argyrodite BrLi₆O₅P by DSH => calculated band gap 9.0 eV
ω-Nb by HSEsol => calculated band gap 0.0 eV; vs expt.: Nb (phase not stated): band gap 0 eV (a metal, no gap)
Ti4AgAl5 in P4/mmm, on the lattice of Ni4AgAl5 by HSE03 => calculated band gap 0.0 eV
VMo2CrO6 in R3, at 4 GPa by HSE => calculated band gap 0.0 eV
AlMo₃NbTi in Amm2, #38 by r²SCAN => calculated band gap 0.0 eV
HfK₂Na₂Te₄ in C222, #21 by HISS => calculated band gap 3.0 eV
Sc5GaN6 in Pmmm by BLYP => calculated band gap 0.4 eV
Zn3V2O8 in P-1 by HSE => calculated band gap 4.3 eV; vs expt.: Zn3V2O8 (Cmce): band gap 2.96 eV (powder, UV-vis absorption edge with integrating sphere)
CaNbP in P4/nmm, #129, in the unit cell of CaZrP by HSE => calculated band gap 0.0 eV
4H-Ge by r²SCAN+D3(BJ) => calculated band gap 0.3 eV
As₃Cs₄Mg₂PZn₂ in Fmm2, #42 by r²SCAN => calculated band gap 1.0 eV
RaSSrTe in R3m, #160 by DD-PBE0 => calculated band gap 2.9 eV
HgPb₂Se₆Sn₃ in C2/m, #12, [010] axis strained by -3%, remaining dimensions unchanged by ωB97X => calculated band gap 4.2 eV
IrTa₂ in I4/mmm, #139, in the unit cell of Zr₂Ir by HSE => calculated band gap 0.0 eV
Mg₅SSe₄ in I4/mmm, #139, biaxial ε_∥ = +1.5%, (001) plane by evGW@r²SCAN => calculated band gap 3.4 eV
AgAlMoNb in P4mm, #99 by AM05 => calculated band gap 0.0 eV